Calculated properties

As9S7 [P1] by DFT-HSE06 => computed smallest direct gap 2.44 eV
Re2O7 [No. 148] by DFT-HSE06 => computed smallest direct gap 5.12 eV
LiAgCl2 [No. 166] by DFT-HSE06 => computed smallest direct gap 4.50 eV, computed electronic band gap Eg with SOC included 4.06 eV
Bi2Ge2S5 [No. 164] by DFT-HSE06 => computed smallest direct gap 1.03 eV
Ag2UW2O10 [No. 62] by DFT-HSE06 => computed smallest direct gap 2.77 eV
InGa3N4 [Pmn21] by DFT-HSE06 => computed smallest direct gap 2.34 eV, computed electronic band gap Eg with SOC included 2.33 eV [expt.: In0.25Ga0.75N (alloy, wurtzite, P63mc): band gap = 2.71 eV (film, spectroscopic ellipsometry)]
In6AlAs7 [No. 8] by DFT-HSE06 => computed smallest direct gap 0.71 eV, computed electronic band gap Eg with SOC included 0.60 eV
RhVO4 [No. 9] by DFT-r2SCAN => computed smallest direct gap 0.87 eV
SrLaSiO3N [No. 62] by DFT-HSE06 => computed smallest direct gap 4.31 eV
NaLu4Si8PON16 [No. 1] by DFT-r2SCAN => computed smallest direct gap 3.35 eV
GeSi3O8 [P-4] by DFT-HSE06 => computed smallest direct gap 7.02 eV, computed electronic band gap Eg with SOC included 7.01 eV
ScRhO3 [No. 73] by DFT-HSE06 => computed smallest direct gap 2.35 eV, computed electronic band gap Eg with SOC included 2.36 eV
ordered RbIn0.5Al0.5S2 [No. 5] by r2SCAN+rVV10 => computed smallest direct gap 3.18 eV
BaAgPO4 [Pnma] by DFT-HSE06 => computed smallest direct gap 3.63 eV
HfZr2GeO8 [No. 121] by DFT-HSE06 => computed smallest direct gap 6.13 eV, computed electronic band gap Eg with SOC included 5.83 eV, volumetric mass density 7.16 g/cc, E_hull (compound itself excluded from the hull) 7 meV/atom
GeSe [No. 166] by DFT-HSE06 => computed smallest direct gap 1.49 eV [expt.: GeSe (Pnma): smallest direct gap = 1.15 eV (single crystal, room-temperature absorption)]